| compound | symmetry | system | theory | volume [Å³ per atom] | experiment |
|---|---|---|---|---|---|
| trigonal LiBaInAs<sub>2</sub> | P3m1, trigonal | - | HSE06 | 26.9 | - |
| orthorhombic LiNiB | Cmcm, orthorhombic | NM calculation | r2SCAN | 11.2 | - |
| B1 AgCl | - | - | r2SCAN+rVV10 | 20.8 | volume = 21.33 Å³/atom (diffraction) |
| Na2NbSbO6 | P21/c | - | r2SCAN | 11.6 | - |
| hexagonal Ca<sub>3</sub>PtAu<sub>4</sub> | P-6, hexagonal | - | r2SCAN | 22.1 | - |
| trigonal B<sub>2</sub>TeO<sub>6</sub> | P-3, trigonal | - | r2SCAN+rVV10 | 10.5 | - |
| orthorhombic NbIrSi | Pnma, orthorhombic | - | r2SCAN | 14.8 | volume = 14.76 Å³/atom (diffraction) |
| monoclinic Na<sub>3</sub>Al(PO<sub>4</sub>)<sub>2</sub> | C2/c, monoclinic | - | r2SCAN | 10.7 | - |